DFT results

[DD-PBE0] silica (SiO2) (P2_1), +4.5% [100]/[010] shear strain: computed lowest direct band-gap energy E_dir = 10.29 eV; vs experimental value: unstrained SiO2 (P42/mnm): optical gap = 8.75 eV (single crystal, 290 K, optical absorption threshold)
[PBEsol+D3] C10H16N2O3Se4 (C2/c): computed lowest direct band-gap energy E_dir = 2.499 eV
[DFT-PBEsol] aluminum selenide (Al2Se3) (I4_1md): computed lowest direct band-gap energy E_dir = 2.384 eV; vs experimental value: Al2Se3 (defect wurtzite, P63mc): band gap = 3.1 eV (300 K)
[r2SCAN+D4] CH4P2Te (P2_12_12), external pressure of 0.5 GPa: computed lowest direct band-gap energy E_dir = 0.937 eV
[M06-HF] InRbI4O12 (C2), (001) in-plane biaxial strain of +0.5%: computed lowest direct band-gap energy E_dir = 11.11 eV
[hybrid DFT (HSE06)] SnPbTe2 (P4/mmm): computed lowest direct band-gap energy E_dir = 0.338 eV
[hybrid DFT (HSE06)] Zn2In2O5 (P-3m1): computed lowest direct band-gap energy E_dir = 2.681 eV
[M05-2X] InAgMgTe3 (Cm), in the MgAgGaTe3 lattice: computed lowest direct band-gap energy E_dir = 3.905 eV
[DFT (LDA)] C4H6N4O3S2 (P-1), -1.5% biaxial strain in (100), no Poisson relaxation: computed lowest direct band-gap energy E_dir = 3.346 eV
[hybrid DFT (HSE06)] SrCu2SiS4 (P-42c): computed lowest direct band-gap energy E_dir = 2.045 eV; vs experimental value: SrCu2SiS4 (P31): smallest direct gap = 3.4 eV (powder, diffuse reflectance)
[LDA (VWN)] Sc2H2IBr3 (P3m1): computed lowest direct band-gap energy E_dir = 2.213 eV
[HSEsol] barium stannate (BaSnO3) (Pm-3m), external pressure of 12 GPa: computed lowest direct band-gap energy E_dir = 3.684 eV; vs experimental value: BaSnO3 (Pm-3m) at ambient pressure: smallest direct gap = 3.5 eV (single crystal, onset of direct absorption, approximate, ellipsometry)
[hybrid DFT (HSE06)] Cs4Ca4AsPSb2 (Aem2): computed lowest direct band-gap energy E_dir = 2.342 eV
[DFT (r2SCAN)] Pb2YSbO6 (Fm-3m), on the lattice of Ba2YSbO6: computed lowest direct band-gap energy E_dir = 2.781 eV
[rSCAN] Lu2S2Te (Immm), in the Y2S2Te lattice: computed lowest direct band-gap energy E_dir = 2.587 eV
[HSEsol] ZrHfGeO6 (P3m1): computed lowest direct band-gap energy E_dir = 3.695 eV